At the HSE level, orthorhombic YZn3Ni2 (space group Cmmm, orthorhombic) shows a volume of 15.5 Å³/atom.
At the r²SCAN level, rhombohedral Cd2Mg2S3Te (space group R3m, rhombohedral) shows a volume of 26.2 Å³/atom.
According to GGA-PBEsol, tetragonal RbMg4Bi3 (space group P4/mmm, tetragonal) (remark: doubtful: two programs disagree under PBEsol) has a volume of 32.1 Å³/atom.
According to r²SCAN+D4, rhombohedral BaBi2O4 (space group R-3m, rhombohedral) has a volume of 20.4 Å³/atom.
According to r²SCAN+SOC, triclinic Cu2TlAlSeS3 (space group P1, triclinic) has a volume of 21.0 Å³/atom.
At the r²SCAN level, hexagonal W2Al (space group P63/mmc, hexagonal) shows a volume of 15.3 Å³/atom.
At the PET-OMat-S (machine-learned potential) level, trigonal In5AlN6 (space group P31m, trigonal) shows a volume of 15.0 Å³/atom.
At the r²SCAN level, orthorhombic GePtO4 (space group Cmmm, orthorhombic) shows a volume of 10.2 Å³/atom.
At the r²SCAN+D4+SOC level, triclinic Ba4AsP11 (space group P1, triclinic) shows a volume of 25.3 Å³/atom.
At the r²SCAN+SOC level, rhombohedral Ta2PtAl3 (space group R-3m, rhombohedral) shows a volume of 15.4 Å³/atom.
At the HSE level, orthorhombic Sr2HfO4 (space group Pbam, orthorhombic) (+3% biaxial strain parallel to (001)) shows a volume of 15.5 Å³/atom.
According to GAM, α-YSF has a volume of 16.7 Å³/atom. As measured, YSF (P63/mmc) has a volume of 19.75 Å³/atom (diffraction).
At the HSEsol level, trigonal Fe2Co3Si (space group P-3m1, trigonal) shows a volume of 11.0 Å³/atom.
At the GFN1-xTB (tight binding) level, rhombohedral Al4As3Sb (space group R3m, rhombohedral) shows a volume of 22.6 Å³/atom.
According to r²SCAN+SOC, tetragonal NbRu2In (space group I4/mmm, tetragonal) has a volume of 15.9 Å³/atom.
According to MS-B86bl, NbSi5C6 (space group P3m1) has a volume of 11.1 Å³/atom.
According to HSE, tetragonal BePbCd2S4 (space group I-42m, tetragonal) has a volume of 23.7 Å³/atom.
At the GGA-PBEsol level, tetragonal WPtCd (space group P4/nmm, tetragonal) shows a volume of 16.6 Å³/atom.
At the PET-OMAD-S (machine-learned potential) level, InGa4N4Sb (space group Cm) shows a volume of 14.6 Å³/atom.
At the r²SCAN level, rock-salt NaBr (-1% axial strain in the [110] direction) shows a volume of 25.9 Å³/atom. When unstrained NaBr (Fm-3m) is measured, the volume is 26.65 Å³/atom (305 K, diffraction).
At the MACE-MPA-0 (machine-learned potential) level, monoclinic Sr2Ca2Mg2AsP3 (space group Cm, monoclinic) shows a volume of 25.1 Å³/atom.
At the GGA-PBEsol level, monoclinic Cs5H3F2 (space group C2/m, monoclinic) shows a volume of 28.5 Å³/atom.
According to HSEsol, cubic NbAgCu4 (space group F-43m, cubic) has a volume of 13.1 Å³/atom.
At the PET-OMat-S (machine-learned potential) level, rhombohedral CdZnTe2 (space group R3m, rhombohedral) shows a volume of 32.9 Å³/atom.
At the SevenNet-0 (machine-learned potential) level, orthorhombic Ag3SeF2 (space group Immm, orthorhombic) (remark: doubtful: it relaxed to a cell whose proportions differ from the given one's by over 8%) shows a volume of 17.3 Å³/atom.
At the MACE-MPA-0+D3(BJ) (machine-learned potential) level, triclinic YPSe4 (space group P-1, triclinic) (external pressure of 1 GPa) shows a volume of 24.6 Å³/atom.
According to LAK, CdSiTeO6 (space group P312) has a volume of 11.6 Å³/atom.
At the HSE level, tetragonal MgHgSe2 (space group P-4m2, tetragonal) shows a volume of 27.9 Å³/atom.
At the HSE12s level, monoclinic YScC (space group P2/m, monoclinic) shows a volume of 20.4 Å³/atom.
According to PET-OMAD-S (machine-learned potential), Mg2Hg3S4Se (space group R3m) has a volume of 24.8 Å³/atom.
At the r²SCAN level, tetragonal SrMgZn3 (space group I-4m2, tetragonal) shows a volume of 21.8 Å³/atom.
According to r²SCAN, cubic Zr2WAu (space group Fm-3m, cubic) has a volume of 19.1 Å³/atom.